hexagonal Ni2SSe in P-6m2, No. 187 by PET-OMat-S (machine-learned potential) -> cell volume per atom 14.4 Å³ per atom
rhombohedral Zn5Se4Te in R3m, No. 160 by Stillinger-Weber (force field) -> cell volume per atom 24.0 Å³ per atom
orthorhombic Li4SiO4 in Cmcm, No. 63 by MACE-MPA-0 (machine-learned potential) -> cell volume per atom 9.5 Å³ per atom
HfZr2S4Se2 in Cm by PBE+D3(BJ) -> cell volume per atom 22.7 Å³ per atom
orthorhombic Fe2Ni3 in Immm, No. 71 by MACE-MPA-0 (machine-learned potential) -> cell volume per atom 11.3 Å³ per atom
tetragonal PdAu2 in I4/mmm, No. 139 by DFT (LDA) -> cell volume per atom 15.7 Å³ per atom
orthorhombic GaAl3 in Cmmm, No. 65 by DFT-PBEsol -> cell volume per atom 16.4 Å³ per atom
brookite (TiO2) by DFT-PBE -> cell volume per atom 11.0 Å³ per atom; vs experimental value: volume = 10.72 Å³/atom (diffraction)